Computed values

Formula; Symmetry; Theory; Atomic volume [Å^3/atom]; observed
CuLuSi; P-6m2, hexagonal; r2SCAN; 17; CuLuSi (P63/mmc): volume = 17.33 Å³/atom (diffraction)
B2BaO4; Pbcn, orthorhombic; r2SCAN; 14; B2BaO4 (R3c): volume = 13.88 Å³/atom (223 K, diffraction)
Ac3AlN; P4/mbm, tetragonal; r2SCAN; 30; -
orthorhombic BaNi2P4; -; r2SCAN; 18; -
Br2F2NaSb; C2/c, monoclinic; r2SCAN; 23; -
KSe6Th2; I4/mmm, tetragonal; r2SCAN+rVV10; 27; -
marcasite-type FeSe2; Pnnm, orthorhombic; r2SCAN+rVV10; 16; volume = 16.58 Å³/atom (diffraction)
KN2Ta; I-42d, tetragonal; r2SCAN; 18; -